According to MS2, RhIrNi2Al4 (Pmm2, #25) has a formation energy from the elements of -0.82 eV per atom.

At the DFT-LDA level, Li2Ga (Cmcm) shows a formation energy from the elements of -0.35 eV per atom. When it is measured, the formation enthalpy is -73.8 kJ/mol, or -0.255 eV per atom (by direct reaction calorimetry).

At the PET-OMat-S (machine-learned potential) level, V6InSb (Pm-3) shows a modulus of rigidity (Hill average) of 27.33 GPa, a modulus of elasticity (Hill average) of 77.20 GPa, an elastic tensor component C11 of 196.7 GPa, an elastic tensor component C12 of 121.4 GPa, an elastic tensor component C44 of 22.02 GPa and a Poisson's ratio (Voigt–Reuss–Hill average) of 0.412.

According to revTPSS, Ca2AuO2Br (R-3m) (remark: doubtful: it includes the strain energy of another functional's geometry) has a formation energy from the elements of -2.05 eV per atom.

At the PET-OMat-S (machine-learned potential) level, TaSi5C6 (P3m1, #156) shows a formation energy from the elements of -0.13 eV per atom.

At the r²SCAN level, CsRbLiInH6 (P3m1) shows a direction-averaged hole mass mh (harmonic mean) of 0.875 m₀.

At the r2SCAN+rVV10 level, HgGaBr (P3m1, #156) shows a modulus of rigidity (Hill average) of 6.78 GPa, a modulus of elasticity (Hill average) of 18.31 GPa, an elastic tensor component C11 of 33.64 GPa, an elastic tensor component C12 of 16.92 GPa, an elastic tensor component C13 of 17.22 GPa and an elastic tensor component C33 of 20.61 GPa.

At the SCAN level, LaCuP (P63/mmc, #194) shows a formation energy from the elements of -1.12 eV per atom.

According to PET-OMAD-S+D3(BJ) (machine-learned potential), Zn2GeSiP4 (I-4) has an elastic tensor component C44 of 66.50 GPa, a Poisson's ratio (Voigt–Reuss–Hill average) of 0.266, a polycrystalline longitudinal elastic wave velocity vl of 6.337 km/s, a shear sound speed (polycrystalline) of 3.578 km/s and a Debye temperature from elastic wave velocities of 446.7 K.

At the r²SCAN level, PdCuPO (P4/nmm) shows a mean atomic volume of 15.4 Å3/atom.

At the SevenNet-l3i5 (machine-learned potential) level, Ni10SiGe (P-1) shows a formation energy from the elements of -0.23 eV per atom.

At the rigid-ion Morse (force field) level, rutile-type ZrO2 (P42/mnm) shows a lowest zone-center optical phonon frequency (negative if imaginary) of 145.5 1/cm.

According to r2SCAN+D3(BJ), TeAsBr (P3m1, #156) (at the lattice parameters of TeAsCl) (remark: without LO-TO splitting) has a highest phonon wavenumber at q = 0 (without LO–TO splitting) of 243 1/cm.

According to r²SCAN, SrCa2Al2As4 (C2/m, #12) has a lowest zone-center optical phonon frequency (negative if imaginary) of 84.58 1/cm.

According to r²SCAN, Sc2InGaN4 (P3m1, #156) (ε = +1.6% along [0001], all other strain components zero) has a ⟨dNN⟩ of 2.065 Å, a d_min(In–first shell) of 2.141 Å and a longest In bond length in the first coordination shell of 2.220 Å.

At the vdW-DF3-opt1 level, BaSrI2Cl2 (R3m, #160) (remark: doubtful: the cell and its end members may not have kept one structure) shows a ΔE_mix vs. R-3m BaSrCl4 and R-3m BaSrI4 of 81.72 meV atom⁻¹.